Computed values

Ta7Mo2Pb in P4/nmm was studied in r2SCAN+rVV10, where its calculated band gap equals 0.00 eV. SrSm2S2F4 in P-4m2 was studied in r²SCAN (remark: 4f levels left out), where its calculated band gap equals 2.47 eV. Ra2TeF2 in I4/mmm was studied in HSE, where its calculated band gap equals 3.39 eV. Within r2SCAN+rVV10, CuAlSnSe4 in I-4 is found to have a calculated band gap of 0.92 eV. Experiment gives CuAlSnSe4 (tetragonal) a band gap of 1.9 eV. Within DD-r2SCANH, ScSiS3 in R-3 is found to have a calculated band gap of 2.49 eV. GeS in Pca21 was studied in HSE, where its calculated band gap equals 1.49 eV. Experimentally, GeS (orthorhombic layered, Pnma) has a band gap of 1.69 eV (80 K, optical absorption). PbSb2O6 in P-31m was studied in DD-r2SCANH with spin-orbit coupling, where its calculated band gap equals 4.20 eV. In the lab, it shows a band gap of 3.54 eV (powder, UV-vis diffuse reflectance). Within r²SCAN, Cu5Be2In in P4/mmm is found to have a calculated band gap of 0.00 eV.